Calculated properties

1. chalcopyrite copper gallium diselenide, uniaxial strain ∥ [110]: -1%: HSEsol theoretical E_gap 1.29 eV; vs observed: unstrained CuGaSe2 (I-42d): band gap = 1.69 eV (single crystal, listed with 7.7 K photoluminescence data)
2. HfS2Se2Sn, atomically thin sheet: HSEsol theoretical E_gap 0.21 eV
3. CPbSeZr in R3m: LDA theoretical E_gap 0.00 eV
4. AlGaN3Y in Cm, strained +3% in shear between [001] and [100]: HSE06@PBE theoretical E_gap 3.59 eV
5. ordered Hf0.75Zr0.25O2 in Amm2: HSE06@PBE theoretical E_gap 6.38 eV
6. CdS3SeZn3 in R3m, uniaxial strain ∥ [0001]: -1%: HSE06@PBE theoretical E_gap 2.54 eV
7. ordered Ga0.25Al0.75N in Cm, (001) plane strained biaxially by -0.5%: GGA-PBEsol theoretical E_gap 3.50 eV; vs observed: Ga0.25Al0.75N (alloy, P63mc): band gap = 5.2 eV (film, doped, 295 K, photoluminescence)
8. BiMnNa in P4/nmm: r²SCAN theoretical E_gap 0.80 eV
9. anatase-type zirconia: GW (G0W0 from PBE) theoretical E_gap 5.65 eV; vs observed: ZrO2 (phase not stated): band gap = 5.8 eV (indirect)
10. WMoSe2Te2 in P-6m2, +1% biaxial strain in the (0001) plane: GW (G0W0 from LDA) (remark: doubtful) theoretical E_gap 0.95 eV
11. Al2InN4Sc in Pm: GW (G0W0 from PBE) theoretical E_gap 3.17 eV
12. Ge2SeS in Pmc21, +1.2% biaxial strain in the (001) plane: r²SCAN theoretical E_gap 1.35 eV; vs observed: unstrained Ge2SeS (alloy, Pnma): band gap = 1.28 eV (optical absorption)